DFT results

Within PBEsol, CuAu2Te4 (space group C2/m) (remark: without LO-TO splitting) is found to have a highest Γ-point phonon frequency of 168 cm⁻¹.
Within rSCAN, Al3AsSb2 (space group Pm) is found to have a computed largest gap near EF of 0.990 eV and a computed HOMO-LUMO energy gap ΔEHL of 0.990 eV.
A neutral Sn vacancy in CrSnO2 (space group P63/mmc) (32-atom cell, from the pure elements) was studied in HSE06 (remark: doubtful: it includes the strain energy of another functional's geometry), where its defect formation energy equals 0.5 eV.
the (100) Mg₂SnSiP₄ surface (space group I4̄) (t_film = 11.6 Å) was studied in N12-SX, where its valence band maximum below the vacuum level equals 5.2 eV.
The (110) surface of RhPd5 (space group P4/mmm) (7.7 Å film) was studied in vdW-DF-cx (remark: doubtful), where its electronic DOS in a window of about ±0.2 eV centered on the Fermi energy equals 2.068 states/eV per atom.
MgMn₂P₂O₈F₂ (space group P1̄) was studied in PBEsol+DMFT, where its largest lasting magnetic moment of any d shell in the paramagnetic regime equals 3.943 Bohr magnetons and its largest instantaneous d-electron local moment equals 4.010 Bohr magnetons.
Within r2SCAN, a neutral V_Ni center (site 1 of 2) in PtNi₂Ga (space group I4̄m2) (32-atom simulation cell, with respect to the elemental phases) is found to have a defect formation energy of 0.8 eV.
Within r2SCAN+D3(BJ), a sheet of Janus SnSSe (space group P3m1) (2 layers) is found to have a hole effective mass mh* harmonically averaged over directions of 0.424 m0.
Ga₄NP₂Sb (space group P3m1) was studied in r2SCAN+D3(BJ)-ATM, where its electronic DOS in a window of about ±0.2 eV centered on the Fermi energy equals 0.092 states/eV per atom.
Within LDA, the (112̄0) Cr₂ZnC surface (space group R3̄m) (t_film = 8.4 Å) is found to have an electronic DOS in a window of about ±0.2 eV centered on the Fermi energy of 0.910 states/eV per atom, a degree of spin polarisation around EF of 22.65 % and a maximum atom-resolved spin moment of 2.908 Bohr magnetons.
Within LDA, the (100) HfMoGe surface (space group Pnma) (t_film = 10.4 Å) is found to have a WF of 3.6 eV.
An Al_Sn center (site 1 of 2) in ZrSnS₃Se (space group P3m1) (1 out of 6) was studied in optB88-vdW, where its computed HOMO-LUMO energy gap ΔEHL equals 0.000 eV.
An In_Al center in HfFePtAl (space group F4̄3m) (1 out of 8) was studied in r2SCAN+rVV10, where its electronic DOS in a window of about ±0.4 eV centered on the Fermi energy equals 0.563 states/eV per atom, its degree of spin polarisation around EF equals 2.69 %, its total spin moment per cell equals 8.285 Bohr magnetons and its maximum atom-resolved spin moment equals 1.465 Bohr magnetons.
B1 KI was studied in LDA, where its Hill shear modulus equals 7.36 GPa, its Young's modulus (Voigt–Reuss–Hill average) equals 19.15 GPa, its C11 equals 40.40 GPa, its C12 equals 3.85 GPa, its C44 equals 3.57 GPa and its νH equals 0.301. Measurements on it find a shear modulus of 5.96 GPa, a Young's modulus of 14 GPa, a C11 of 27.6 GPa (NaCl structure, single crystal, 298 K, adiabatic, ultrasonic), a C12 of 4.3 GPa (adiabatic), a C44 of 3.64 GPa (cubic, single crystal, 300 K) and a Poisson's ratio of 0.29 (polycrystal, 298 K).
Within PBEsol, PtSe₂ (space group Pnma) is found to have a computed VBM–CBM gap of 0.0 eV. In the lab, PtSe2 (1T, P-3m1) shows a band gap of 0.62 eV (film, bilayer, scanning tunneling spectroscopy).
A neutral Sn-on-Nb antisite (site 2 of 2) in SnZrNb2S8 (space group P2/m) (24-atom cell) was studied in r2SCAN+D3(BJ), where its electronic DOS in a window of about ±0.4 eV centered on the Fermi energy equals 0.370 states/eV per atom.